Formula & Symmetry & System & Theory & Remark & Calculated VBM–CBM gap [eV] & lab value \\
\hline
La₂BeSb₂S & P6̄m2 & keeping the BeLa₂Sb₂Se lattice & HSE06 hybrid DFT & - & 0.99 & - \\
Ga₃In₃P₄Sb₂ & P3m1 & keeping the In₃Ga₃As₄Sb₂ lattice & TPSS & - & 0.00 & - \\
ytterbium orthoniobate & Cmmm & - & PBE0 & 4f levels left out & 4.48 & YbNbO4 (monoclinic fergusonite, C2/c): band gap 4.9 eV (powder, UV-vis diffuse reflectance) \\
Mg2SSe & P-4m2 & -1% biaxial strain in the (001) plane & HSE06 hybrid DFT & - & 3.83 & - \\
GeSi3 & P-4m2 & +2.4% biaxial strain in the (100) plane & GW (G0W0 from PBE) & doubtful: the step to a band edge, which was taken from another method's bands, may not hold here & 0.61 & - \\
zinc-blende InP & F-43m & -1% biaxial strain in the (001) plane & PBEsol+SOC & - & 0.34 & unstrained InP (F-43m): band gap 1.35 eV (300 K) \\
InAl2Sb3 & P3m1 & +0.5% uniaxial strain along [1-100] & LAK & - & 1.09 & - \\
Hf₂CSi & R3̄m & at p = 4 GPa & r2SCAN meta-GGA & - & 0.00 & - \\
A-type yttrium sesquioxide & P3̄m1 & - & mBJ & - & 5.58 & Y2O3 (cubic, Ia-3): band gap 5.6 eV \\
Ge2SiN4 & Cc & -1% uniaxial strain along [010] & HSE06 hybrid DFT & - & 4.29 & - \\
tricalcium diphosphide & P3̄m1 & [112̄0] axis strained by +2%, remaining dimensions unchanged & GW (G0W0 from PBE) & - & 1.89 & - \\
BiSbSe₃ & Pnma & - & DFT-LDA & - & 0.78 & - \\
Sn₂NBr & - & 2D slab, +1.6% in-plane uniaxial strain perpendicular to the shortest lattice vector & HSE06@PBE & - & 1.10 & - \\
MgZnO2 & P-4m2 & - & GLLB-SC & - & 4.20 & Mg0.5Zn0.5O (alloy): band gap 4.5 eV (film) \\
rhombohedral lithium metaniobate & R3c & ε_[112̄0] = -3%, uniaxial & SCAN & - & 3.77 & unstrained LiNbO3 (R3c): optical gap 3.78 eV \\
SnMoS₄ & - & 2D slab, keeping the ZrSnS₄ lattice & HSE06 hybrid DFT & - & 0.00 & - \\
Nb₃Ta₂C₂N₃ & Amm2 & ε_biax = +2% in the (001) plane & LAK & - & 0.00 & - \\
GaInAl₂O₆ & R3 & keeping the Sc₂InGaO₆ lattice & DFT (PBE) & - & 2.01 & - \\
α-alane (aluminum trihydride) & - & at p = 3 GPa & WC & - & 2.55 & AlH3 (R-3c) at ambient pressure: optical gap 3.72 eV (powder, UV-vis diffuse reflectance absorption edge) \\
AlGaIn₂P₄ & R3m & at p = 3 GPa & r2SCAN meta-GGA & - & 1.38 & Al0.25Ga0.25In0.5P (alloy, F-43m) at ambient pressure: band gap 2.25 eV (disordered alloy, at direct-indirect crossover composition) \\
ScLaSi₂O₇ & C2 & - & HSE06 hybrid DFT & - & 6.67 & - \\
PtNiGeSi & Pmn2₁ & keeping the IrPtGeSi lattice & DFT (PBEsol) & - & 0.00 & - \\
GaBaLiF₆ & P3̄1c & [0001] axis strained by +1%, remaining dimensions unchanged & DFT (PBE) & - & 6.13 & - \\
copper & Fm3̄m & - & TPSS & - & 0.00 & band gap 0 eV (a metal, no gap) \\